Computed values

According to strained cells' levels (r²SCAN, without spin-orbit coupling), CdLi2GeTe4 (I-42m) has a deformation potential constant for holes of 1.3 eV.
At the derived from HSE06 and from r²SCAN's bands fitted to HSE06's (with spin-orbit coupling) level, LuAgCd2Se4 (P3m1) (temperature: 300, bands: hse06, carriers: electrons, doping: 19) shows a calculated band gap with SOC of 1.62 eV.
At the HSE06, of the electrons alone, at long wavelengths level, potassium magnesium carbonate (K2Mg(CO3)2) (R-3m) shows an optical birefringence of 0.146 and an optical refractive index of 1.547.
According to DFT-HSE06, ZnSrNa2Sb2 (P21/m) has a calculated direct band gap of 0.63 eV.
According to DFT-r2SCAN, α-PbO2-type zinc fluoride has a bulk modulus B0 of 110 GPa. As measured, ZnF2 (P42/mnm) has a bulk modulus of 105.2 GPa (adiabatic).
According to at 1064 nm, r²SCAN carried to HSE06's gap by Miller's rule, CdK2SiS4 (I-4) (wavelength: 1064) has a d_eff (1064 nm, best phase-matching direction) of 7.72 pm/V, a phase-matched figure of merit d_eff²/n³ at 1064 nm of 7.544 pm²/V², a powder d_eff (λ = 1064 nm) of 7.24 pm/V and a largest second-harmonic d coefficient for all-parallel polarisations at a fundamental wavelength of 1064 nm of 9.89 pm/V.
At the DFT-r2SCAN level, Sc2WAlC2 (P63/mmc) shows a solar absorptance of a flat surface of 49 %, a −ε1/ε2 at 633 nm of 0.00, a reflectance R at λ = 633 nm of 52 %, a reflectance difference between polarizations at 633 nm of 6 points and an Ep,mid/Ep,max of the three principal plasma energies of 1.
According to DFT-PBEsol, TlInO4H4 (C2) has an average volume per atom of 11.6 Å3/atom.
According to phonons alone in PBEsol, at 300 K, MnP-type RhSb has an electron mean free path at 300 K of 8.5 nm.
At the DFT-HSE06 level, Si3P2 (C2/m) shows a calculated direct band gap of 0.57 eV.
At the optB86b-vdW level, PbNaSeBr (P4/nmm) shows a calculated bandgap of 1.06 eV.
At the r²SCAN's bands fitted to HSE06's (with spin-orbit coupling) level, PdNbCu3Te4 (P-43m) (temperature: 300, bands: hse06, carriers: electrons, doping: 19) shows a HSE06 band gap of the underlying bands, including spin–orbit coupling of 1.33 eV.
According to r²SCAN, of the electrons alone, at long wavelengths, post-perovskite NaZnF3 (Cmcm) has an optical refractive index of 1.480 and an optical birefringence of 0.043. In the lab, NaZnF3 (Pnma) shows a refractive index of 1.44 (powder, at 589 nm, grain immersion in white light).
At the r²SCAN+rVV10 level, SrCs2I2Cl2 (I4/mmm) shows an E_form of -2.26 eV per atom.
According to DFT-r2SCAN, MoW2Rb6O12 (Fddd) has a mass density of 4.22 g/cm^3, an energy relative to the most stable decomposition products of 12 meV/atom and an atomization energy per atom of 5.19 eV per atom.
At the r²SCAN+rVV10, from the Fermi surface level, NiTaTe5 (Cmcm) shows an average plasma frequency ωp of 2.98 eV. Measurements on it find a plasma energy of 2.6 eV (single crystal, along c, Drude-Lorentz fit to polarized infrared reflectance).
At the DFT-PBEsol level, niobium pentoxide (Nb2O5) (C2) shows a net spin moment of 0.00 Bohr magnetons per atom.
According to AMSET in r²SCAN with spin-orbit coupling, samarium oxysulfide (Sm2O2S) (P-3m1) has a Seebeck coefficient calculated with AMSET at 300 K and a hole concentration of 10¹⁹ cm⁻³ of 307 μV K⁻¹.
At the DFT-HSE06 level, antiperovskite BiMg3N shows a calculated bandgap of 1.28 eV.
At the DFT-r2SCAN level, Pb2KBr5 (I4/mcm) shows a clamped-ion dielectric permittivity ε(∞) of 4.63.
At the DFT-r2SCAN level, BaScO2F (P4/mmm) shows an E_form of -3.71 eV per atom.
According to DFT-r2SCAN, RuZrLiH6 (F-43m) has a maximum zone-center phonon frequency without the nonanalytic correction of 1802 cm^-1, a minimum optical vibrational frequency of 153 cm^-1 and a frequency ω for in-phase motion of hydrogen and its periodic copies of 1076 cm^-1.
At the r²SCAN+D4 level, BiSiTe3 (R-3) shows an average volume per atom of 34.0 Å3/atom.
At the DFT-HSE06 level, Li6NCl3 (R-3) shows a calculated direct band gap of 3.84 eV.